Computed values

compound  symmetry  system  functional  remark  volume per atom [Å3/atom]  lab value
SnSi7  P3m1  +3.6% biaxial strain in the (0001) plane  GFN1-xTB (tight binding)  -  24.4  -
Cu3Hg2In3Te8  P-4  -  r2SCAN  -  31.5  -
CsKLi2O2  Cm  -  N12  -  18.1  -
Li5InO4  P2/m  -  r2SCAN  -  9.1  -
Mg2Hg4Se5Te  P3m1  -  HISS  -  29.0  -
Lu2InSe  R-3m  -  r2SCAN+SOC  -  24.5  -
ordered Ge0.2Si0.8  I-4m2  under 0.5 GPa  LDA  -  19.9  -
SrIr2Zn  R-3m  -  PBEsol  -  22.4  -
Zr2GaC  P63/mmc  -  HSE06  -  16.9  -
full-Heusler Co2MnGa  -  uniaxial strain ε = +4.5% along [111]  HISS  doubtful  14.4  -
ZnTeO4  P2/c  (010) in-plane biaxial strain of +1.2%  MACE-MPA-0 (machine-learned potential)  -  11.9  -
BeO  P42/mnm  -  TM  -  7.2  volume 6.97 Å³/atom (diffraction)
K2ThI5Br  Cm  -  r2SCAN+D3(BJ)  -  47.3  -
Cu2ZnSnS4  I-4  -  AM05  -  19.9  volume 20.02 Å³/atom (293 K, diffraction)
HfNiP  P63/mmc  -  HSE06  -  14.3  -
Mg4SnZnO6  C2/m  -  r2SCAN  -  10.6  -
MoSiC2  P3m1  -  r2SCAN+SOC  -  11.5  -
LuCo  P21/m  -  PBEsol  -  17.8  -
eta-AuSn4  Ccce  -  MACE-MPA-0 (machine-learned potential)  -  26.2  AuSn4 (Aea2): volume 24.84 Å³/atom (diffraction)
ZrNiCuZn  F-43m  -  PET-OMat-S (machine-learned potential)  -  14.6  -
Au2CuPd2Sn  R3m  -  HSE06  -  17.5  -
MoCl6  R-3  under 8 GPa  rVV10  -  20.0  -
Zr2Nb2CN3  Cmmm  -  r2SCAN  -  11.6  -
Mg3CdTeS3  R3m  -  PET-OMat-S (machine-learned potential)  -  26.3  -
RuRh  P4/mmm  -  mBEEF  -  13.4  -
La2Au3Si  Pmm2  -  r2SCAN  -  24.0  -
NbW2  C2/m  -  r2SCAN  -  16.5  -
InGaTe3  Cmc21  uniaxial strain ε = +1.5% along [100]  r2SCAN+rVV10  -  32.3  -
Cs2NaGaH6  Fm-3m  -  r2SCAN  -  15.8  -
TiRu2Ge  Fm-3m  -  rev-vdW-DF2  -  14.0  -
Fe6Ga3Al2V  Immm  -  MACE-MPA-0 (machine-learned potential)  -  12.1  -
TmLa2O4I  P4/mmm  -  r2SCAN  -  19.7  -